Calculated properties

Calculations on a (110) slab of rock-salt SnAs (d_slab = 16.2 Å) with r2SCAN+rVV10 yield a D(E) averaged from about 0.2 eV below to about 0.2 eV above E_F of 0.382 states/eV per atom.
Calculations on the (001) surface of Au2Cu (I4/mmm) (5.5 Å film) with AM05 yield a D(E) averaged from about 0.2 eV below to about 0.2 eV above E_F of 0.276 states/eV per atom.
With HSE06, we obtain for FeCo5 (P-62m) (remark: doubtful: the cells may be in different spin or electronic states, so their differences needn't come from the stated change) a D(E) averaged from about 0.2 eV below to about 0.2 eV above E_F of 0.481 states/eV per atom, a near-E_F spin polarization of -58.91 % and a max. atomic spin moment m_s of 3.075 μ_B.
With PBEsol, we obtain for a (001) slab of CeSF (P4/nmm) (d_slab = 13.8 Å) a D(E) averaged from about 0.2 eV below to about 0.2 eV above E_F of 2.241 states/eV per atom, a near-E_F spin polarization of 97.00 % and a max. atomic spin moment m_s of 0.903 μ_B.
Calculations on the barium gold silicide BaAu₃Si (R3m) with HSE06 yield a D(E) averaged from about 0.2 eV below to about 0.2 eV above E_F of 0.268 states/eV per atom.
With TM, we obtain for intermetallic Ba₂Ag (P3̄m1) a D(E) averaged from about 0.2 eV below to about 0.2 eV above E_F of 1.158 states/eV per atom.
Calculations on the scandium telluride ScTe (P4/nmm) with r2SCAN+SOC yield a D(E) averaged from about 0.2 eV below to about 0.2 eV above E_F of 0.606 states/eV per atom and a ⟨v_F⟩ of 3.863 10⁵ m/s.
With HSE03, we obtain for the (010) surface of PtNi2Cu3 (Cm) (6.5 Å film) a D(E) averaged from about 0.2 eV below to about 0.2 eV above E_F of 0.268 states/eV per atom, a near-E_F spin polarization of -1.65 % and a max. atomic spin moment m_s of 1.093 μ_B.
Calculations on intermetallic Mg₃Zn₂ (Immm) with HSE06 yield a D(E) averaged from about 0.2 eV below to about 0.2 eV above E_F of 0.267 states/eV per atom.
With r2SCAN, we obtain for a (110) slab of intermetallic PtAg₂Cu₃ (Pmmm) (d_slab = 6.6 Å) a D(E) averaged from about 0.2 eV below to about 0.2 eV above E_F of 0.321 states/eV per atom.
With mBEEF, we obtain for a (110) slab of intermetallic MgPtPdAl (F4̄3m) (d_slab = 4.4 Å) a D(E) averaged from about 0.2 eV below to about 0.2 eV above E_F of 0.446 states/eV per atom.
Calculations on a (101̄0) slab of D019 MoIr₃ (d_slab = 9.5 Å) with PBEsol yield a D(E) averaged from about 0.2 eV below to about 0.2 eV above E_F of 0.652 states/eV per atom.
Calculations on a (110)-oriented slab of intermetallic Y₂ZnIn (slab thickness of about 10 Å) with LDA yield a D(E) averaged from about 0.2 eV below to about 0.2 eV above E_F of 0.979 states/eV per atom.
Calculations on the (10-10) surface of NiAs-type AlP (P63/mmc) (18.6 Å film) with rVV10 yield a D(E) averaged from about 0.2 eV below to about 0.2 eV above E_F of 0.211 states/eV per atom.
Calculations on the (100) surface of Hf5C4N (C2/m) (14.1 Å film) with BEEF-vdW yield a D(E) averaged from about 0.2 eV below to about 0.2 eV above E_F of 0.341 states/eV per atom.
With r2SCAN+rVV10, we obtain for Ta3V (Fm-3m) a D(E) averaged from about 0.2 eV below to about 0.2 eV above E_F of 1.458 states/eV per atom and a ⟨v_F⟩ of 4.767 10⁵ m/s.
With r2SCAN, we obtain for a (101) slab of intermetallic Au₄Cu (I4/mmm) (d_slab = 8.5 Å) a D(E) averaged from about 0.2 eV below to about 0.2 eV above E_F of 0.295 states/eV per atom.
With HSE06, we obtain for B2 MgTb a D(E) averaged from about 0.2 eV below to about 0.2 eV above E_F of 1.785 states/eV per atom, a near-E_F spin polarization of -67.54 % and a max. atomic spin moment m_s of 6.509 μ_B. Experimentally, it has an ordered moment of 7.34 μB (for Tb, 4.2 K, neutron diffraction).
Calculations on the (11-20) surface of Y4SeS2 (R-3m) (7.7 Å film) with r2SCAN yield a D(E) averaged from about 0.2 eV below to about 0.2 eV above E_F of 0.693 states/eV per atom.
Calculations on a (101)-oriented slab of intermetallic Ca₅Ag₄Zn (~7 Å thick ({510} of the parent cubic lattice), outermost Ag replaced by Li) with PBEsol yield a D(E) averaged from about 0.2 eV below to about 0.2 eV above E_F of 0.804 states/eV per atom.
With r2SCAN, we obtain for a (100) slab of intermetallic Ca₂Ag₃In₂ (C2/m) (d_slab = 15.3 Å) a D(E) averaged from about 0.2 eV below to about 0.2 eV above E_F of 0.539 states/eV per atom.
Calculations on the (001) surface of RhPt8Pd2 (C2/m) (5.9 Å film) with r2SCAN yield a D(E) averaged from about 0.2 eV below to about 0.2 eV above E_F of 1.510 states/eV per atom.
Calculations on a (100) slab of scandium nickel carbide ScNiC₂ (P4/nmm) (d_slab = 5.0 Å) with HSE06 yield a D(E) averaged from about 0.2 eV below to about 0.2 eV above E_F of 0.254 states/eV per atom.
With PBEsol, we obtain for intermetallic ScZr₄Cu (P4/mmm) a D(E) averaged from about 0.2 eV below to about 0.2 eV above E_F of 1.152 states/eV per atom.
Calculations on a (110) slab of cobalt nickel silicide Co₃Ni₂Si₅ (P4/mmm) (d_slab = 3.9 Å) with r2SCAN (remark: doubtful) yield a D(E) averaged from about 0.2 eV below to about 0.2 eV above E_F of 0.486 states/eV per atom.
With PBEsol, we obtain for a (112̄0) slab of chromium gold gallium carbide Cr₄AuGaC₂ (P6̄m2) (d_slab = 7.1 Å) a D(E) averaged from about 0.2 eV below to about 0.2 eV above E_F of 0.853 states/eV per atom, a near-E_F spin polarization of 13.23 % and a max. atomic spin moment m_s of 2.071 μ_B.
With r2SCAN, we obtain for a (110) slab of intermetallic Sc₃MnNi₂ (P4/mmm) (d_slab = 8.8 Å) a D(E) averaged from about 0.2 eV below to about 0.2 eV above E_F of 0.718 states/eV per atom, a near-E_F spin polarization of -6.83 % and a max. atomic spin moment m_s of 3.923 μ_B.
Calculations on a (100) slab of zirconium nickel copper silicide ZrNiCuSi₂ (I4̄m2) (d_slab = 7.4 Å) with HSE06 yield a D(E) averaged from about 0.2 eV below to about 0.2 eV above E_F of 0.467 states/eV per atom.
With r2SCAN+D4+SOC, we obtain for the (110) surface of La3Cu2Zn (P4/mmm) (7.7 Å film) a D(E) averaged from about 0.2 eV below to about 0.2 eV above E_F of 0.939 states/eV per atom.
With rev-vdW-DF2, we obtain for a (100) slab of hafnium titanium carbide Hf₄TiC₅ (I4/m) (d_slab = 14.4 Å) (remark: doubtful) a D(E) averaged from about 0.2 eV below to about 0.2 eV above E_F of 0.138 states/eV per atom.
Calculations on a (110) slab of intermetallic MnFe₂Co (Pmm2) (d_slab = 7.9 Å) with r2SCAN yield a D(E) averaged from about 0.2 eV below to about 0.2 eV above E_F of 0.557 states/eV per atom, a near-E_F spin polarization of -41.50 % and a max. atomic spin moment m_s of 3.936 μ_B.
Calculations on a (110) slab of intermetallic VMn₅Ga₄ (P4/mmm) (d_slab = 4.0 Å) with PBEsol (remark: doubtful) yield a D(E) averaged from about 0.2 eV below to about 0.2 eV above E_F of 0.831 states/eV per atom, a near-E_F spin polarization of -48.95 % and a max. atomic spin moment m_s of 3.443 μ_B.